Task: estimate the rev-vdW-DF2 result for a 2D slab of H1 I1 Se1 Zr1.
Answer: enthalpy of formation -1.1 eV/atom

Task: estimate the RPA@r²SCAN result for Hf1 N2 Sc1 (P4/mmm).
Answer: enthalpy of formation -2.0 eV/atom

Q: What does PBEsol give for scheelite-type ZrSiO4?
A: The enthalpy of formation is -3.2 eV/atom.
Experimentally, ZrSiO4 (I41/amd) has a formation enthalpy of -2035 kJ/mol (powder, 298 K, oxide melt solution calorimetry).

Task: estimate the PBEsol result for Al3 Co2 Mo1 (P4/mmm).
Answer: enthalpy of formation -0.4 eV/atom

Q: What does LDA give for As2 K4 P1 Sb1 Sn4 (Cm) (remark: doubtful: it includes the strain energy of another functional's geometry)?
A: The enthalpy of formation is -0.4 eV/atom.

Task: estimate the PET-OMat-S (machine-learned potential) result for Al2 Co3 Fe1 (P4/mmm).
Answer: enthalpy of formation -0.4 eV/atom

Q: What does r2SCAN give for BaAu2AlGa (P21/m) (2 + 2 superlattice)?
A: The enthalpy of formation is -0.6 eV/atom.

Q: What does r2SCAN give for ZrPd2Ga (P63/mmc)?
A: The enthalpy of formation is -0.8 eV/atom.

Q: What does PET-OMat-S (machine-learned potential) give for Ga2 S2 Te1 (I41md)?
A: The enthalpy of formation is -0.6 eV/atom.

Task: estimate the r2SCAN result for Ba1 Mg2 Si2 Sr1 (P4mm).
Answer: enthalpy of formation -0.5 eV/atom

Q: What does PET-OMat-S (machine-learned potential) give for H1 Mg1 P1 Sr1 (P-6m2) (remark: doubtful: the cell's symmetry or starting geometry may have kept it from a lower structure)?
A: The enthalpy of formation is -0.8 eV/atom.

Q: What does HSE06 give for Ba2 Mg1 S4 Sr1 (P2/m)?
A: The enthalpy of formation is -2.0 eV/atom.